Simulation summary

lanthanum nickel antimonide (La2Ni9Sb) (Cmmm)
functional: r2SCAN
remark: the magnetic order is undecided
highest magnetic moment on any atom: 0.26 Bohr magnetons
magnetisation μ0M: 0.07 T
Fermi-level spin polarization magnitude: 42 %
energy of the lowest non-ferromagnetic order relative to the ferromagnetic state: 2 meV per magnetic atom

potassium cobalt oxide (K2Co2O5) (Aea2)
functional: r2SCAN+U
highest magnetic moment on any atom: 2.81 Bohr magnetons
magnetisation μ0M: 0.00 T
energy of the lowest non-ferromagnetic order relative to the ferromagnetic state: -403 meV per magnetic atom

GdLiN2H2 (R-3m)
functional: r2SCAN+rVV10
highest magnetic moment on any atom: 6.89 Bohr magnetons
magnetisation μ0M: 0.00 T
energy of the lowest non-ferromagnetic order relative to the ferromagnetic state: -2 meV per magnetic atom

TcP2O7 (I-42d)
functional: r2SCAN
highest magnetic moment on any atom: 1.41 Bohr magnetons
magnetisation μ0M: 0.00 T
energy of the lowest non-ferromagnetic order relative to the ferromagnetic state: -380 meV per magnetic atom

CoIr2Zn5 intermetallic (Pbam)
functional: r2SCAN+rVV10
highest magnetic moment on any atom: 1.45 Bohr magnetons
magnetisation μ0M: 0.13 T
Fermi-level spin polarization magnitude: 5 %
energy of the lowest non-ferromagnetic order relative to the ferromagnetic state: 16 meV per magnetic atom

palladium fluoride (PdF2) (I41/amd)
functional: HSE06
highest magnetic moment on any atom: 1.44 Bohr magnetons
magnetisation μ0M: 0.00 T
energy of the lowest non-ferromagnetic order relative to the ferromagnetic state: -92 meV per magnetic atom

MnLiPO4 (Pc)
functional: r2SCAN+U
highest magnetic moment on any atom: 4.12 Bohr magnetons
magnetisation μ0M: 0.00 T
energy of the lowest non-ferromagnetic order relative to the ferromagnetic state: -3 meV per magnetic atom
experiment: MnLiPO4 (Pnma): ordered moment 4.29 μB (for Mn)

strontium manganese oxide (SrMnO3) (P63/mmc)
functional: r2SCAN+U
highest magnetic moment on any atom: 2.52 Bohr magnetons
magnetisation μ0M: 0.00 T
energy of the lowest non-ferromagnetic order relative to the ferromagnetic state: -115.2 meV per magnetic atom
experiment: SrMnO3 (Pm-3m): ordered moment 2.6 μB (for Mn, 77 K, neutron diffraction)

sodium iron bismuth arsenide (Na4FeBi4As) (I4/mmm)
functional: PBE
highest magnetic moment on any atom: 1.48 Bohr magnetons
magnetisation μ0M: 0.06 T
Fermi-level spin polarization magnitude: 10 %
energy of the lowest non-ferromagnetic order relative to the ferromagnetic state: 0.0 meV per magnetic atom

lithium nickel ruthenium oxide (Li3Ni2RuO6) (C2/m)
functional: r2SCAN
remark: the magnetic order is undecided
highest magnetic moment on any atom: 1.54 Bohr magnetons
magnetisation μ0M: 0.00 T
energy of the lowest non-ferromagnetic order relative to the ferromagnetic state: -40 meV per magnetic atom

MnTiO3 (R3c)
functional: r2SCAN+U+rVV10
highest magnetic moment on any atom: 4.15 Bohr magnetons
magnetisation μ0M: 0.00 T
energy of the lowest non-ferromagnetic order relative to the ferromagnetic state: -21 meV per magnetic atom
experiment: ordered moment 3.9 μB (for Mn, 2 K, neutron diffraction)

Rb3NiO5C (P-1)
functional: r2SCAN+U
highest magnetic moment on any atom: 0.81 Bohr magnetons
magnetisation μ0M: 0.00 T
energy of the lowest non-ferromagnetic order relative to the ferromagnetic state: -2 meV per magnetic atom

manganese beryllium boride (MnBeB) (Pnma)
functional: r2SCAN
highest magnetic moment on any atom: 2.08 Bohr magnetons
magnetisation μ0M: 0.00 T
Fermi-level spin polarization magnitude: 0.0 %
energy of the lowest non-ferromagnetic order relative to the ferromagnetic state: -23 meV per magnetic atom

vanadium nickel antimonide (V3Ni4Sb4) (P-43m)
functional: r2SCAN+rVV10
highest magnetic moment on any atom: 1.61 Bohr magnetons
Fermi-level spin polarization magnitude: 57 %
energy of the lowest non-ferromagnetic order relative to the ferromagnetic state: -11 meV per magnetic atom

rubidium nickel iron oxide (Rb2NiFeO4) (P2221)
functional: r2SCAN+U
highest magnetic moment on any atom: 3.64 Bohr magnetons
magnetisation μ0M: 0.00 T
energy of the lowest non-ferromagnetic order relative to the ferromagnetic state: -298 meV per magnetic atom

Ru2RbO5F (Cm)
functional: r2SCAN+rVV10
highest magnetic moment on any atom: 1.19 Bohr magnetons
magnetisation μ0M: 0.00 T
energy of the lowest non-ferromagnetic order relative to the ferromagnetic state: -201 meV per magnetic atom

Cs2MgMnF6 (P4/mmm)
functional: r2SCAN+U
highest magnetic moment on any atom: 4.29 Bohr magnetons
magnetisation μ0M: 0.00 T
energy of the lowest non-ferromagnetic order relative to the ferromagnetic state: -7.5 meV per magnetic atom

cesium iron phosphide (Cs5Fe2P4) (C2)
functional: r2SCAN
remark: the magnetic order is undecided
highest magnetic moment on any atom: 2.94 Bohr magnetons
magnetisation μ0M: 0.00 T
Fermi-level spin polarization magnitude: 0.0 %
energy of the lowest non-ferromagnetic order relative to the ferromagnetic state: -214 meV per magnetic atom

silver iron fluoride (AgFeF4) (R3)
functional: r2SCAN
highest magnetic moment on any atom: 3.96 Bohr magnetons
magnetisation μ0M: 0.00 T
energy of the lowest non-ferromagnetic order relative to the ferromagnetic state: -103.8 meV per magnetic atom

K2CoCl6 (I4/mmm)
functional: r2SCAN+U+rVV10
highest magnetic moment on any atom: 1.36 Bohr magnetons
magnetisation μ0M: 0.00 T
energy of the lowest non-ferromagnetic order relative to the ferromagnetic state: -2 meV per magnetic atom

cesium rubidium chromium bromide (CsRbCr2Br6) (P4/mmm)
functional: r2SCAN+rVV10
highest magnetic moment on any atom: 3.65 Bohr magnetons
magnetisation μ0M: 0.32 T
Fermi-level spin polarization magnitude: 100 %
energy of the lowest non-ferromagnetic order relative to the ferromagnetic state: 72 meV per magnetic atom

sodium titanium chloride (Na2TiCl4) (Pbam)
functional: r2SCAN
remark: the magnetic order is undecided
highest magnetic moment on any atom: 1.55 Bohr magnetons
magnetisation μ0M: 0.15 T
energy of the lowest non-ferromagnetic order relative to the ferromagnetic state: 0.0 meV per magnetic atom

LuNi4C (P6/mmm)
functional: r2SCAN
remark: the magnetic order is undecided
highest magnetic moment on any atom: 0.09 Bohr magnetons
magnetisation μ0M: 0.05 T
Fermi-level spin polarization magnitude: 4 %
energy of the lowest non-ferromagnetic order relative to the ferromagnetic state: 1 meV per magnetic atom

GdNH2F2 (P21/m)
functional: r2SCAN+rVV10
remark: the magnetic order is undecided
highest magnetic moment on any atom: 6.88 Bohr magnetons
magnetisation μ0M: 1.37 T
energy of the lowest non-ferromagnetic order relative to the ferromagnetic state: 0.0 meV per magnetic atom